{"formula": "K2AsOF5", "sg": "I4mm", "xc": "DFT-r2SCAN", "D_calc [g/cc]": 3.173, "average nearest-neighbor distance ⟨dNN⟩ [Å]": 2.004, "unit cell dimension a [Å]": 5.635, "c lattice constant [Å]": 8.705, "mean interatomic distance between potassium and its 12 nearest neighbouring atoms [Å]": 2.923}
{"formula": "K2CaSn2S4", "sg": "C2/m", "xc": "DFT-PBEsol", "computed smallest direct gap [eV]": 1.149}
{"formula": "RhCuTe4", "sg": "P2/m", "case": "at 8 GPa", "xc": "DFT-HSE06", "volume per atom [A^3/atom]": 22}
{"formula": "VTaNb", "sg": "P3m1", "case": "on the lattice of TiTaNb", "xc": "TASK", "electronic DOS in a window of about ±0.2 eV centered on the Fermi energy [states/eV per atom]": 1.444, "average band velocity magnitude at EF [10⁵ m/s]": 3.230}
{"formula": "CaF2", "sg": "Fm-3m", "case": "-1% uniaxial strain along [110]", "measured": "unstrained CaF2 (fluorite, Fm-3m): smallest direct gap 11.7 eV (single crystal, Γ15-Γ1 interband transition, above exciton peak, reflection spectra)", "xc": "HISS", "computed smallest direct gap [eV]": 10.89}
{"formula": "Cs3TlIn2O6", "sg": "C2/m", "xc": "MACE-MPA-0+D3(BJ) (machine-learned potential)", "bulk modulus B [GPa]": 81}
{"formula": "ordered Sc0.5In0.25Ga0.25N", "sg": "Cmmm", "case": "+1.2% biaxial strain in the (100) plane", "xc": "DFT-PBEsol", "ΔE vs. the undeformed cell [meV/atom]": 4.032, "average of the two in-plane principal stresses (tension taken as positive) [GPa]": 5.103}
{"formula": "Ba3SnTe4", "sg": "Pm-3m", "xc": "DFT (LDA)", "E_form [eV per atom]": -1.4}
{"formula": "ThCr2Si2-type GdIr2Si2", "xc": "WC", "magnetic moment [μB/atom]": 0.0}
{"formula": "In2Al5As6Sb", "sg": "R3m", "xc": "sX-LDA", "remark": "doubtful: the gap is so narrow that the bands may be crossed or inverted", "computed smallest direct gap [eV]": 0.026}
{"formula": "sodium nitrite (NaNO2)", "sg": "C2", "measured": "NaNO2 (Imm2): volume 13.83 Å³/atom (diffraction)", "xc": "GAM", "volume per atom [A^3/atom]": 14}
{"formula": "BeZn2S3", "sg": "Imm2", "xc": "DFT-PBEsol", "remark": "without LO-TO splitting", "highest-frequency Γ mode without LO–TO splitting [cm^-1]": 545}
{"formula": "NaBiSe2", "sg": "R3m", "xc": "rSCAN", "orientationally averaged effective hole mass (harmonic average) [m_e]": 0.761}
{"formula": "Zn2ZrO4", "sg": "C2/m", "xc": "DD-RSH-CAM", "computed VBM–CBM gap [eV]": 6.1}
{"formula": "VMo2S5Se", "sg": "P3m1", "xc": "r²SCAN+D3(BJ)", "lowest zone-centre optic mode frequency (negative when imaginary) [cm^-1]": 26.05}
{"formula": "PbCdSnTe3", "sg": "P3m1", "xc": "DFT-r2SCAN", "volume per atom [A^3/atom]": 32}